First-principles data

palmierite-type Ba₃Nb₂O₈ was studied in r²SCANh, where its volume equals 17 A^3/atom. When it is measured, the volume is 17.29 Å³/atom (diffraction).
triclinic ruthenium tetraphosphide was studied in PBE, where its volume equals 16 A^3/atom. In experiments on it, the volume is 15.44 Å³/atom (diffraction).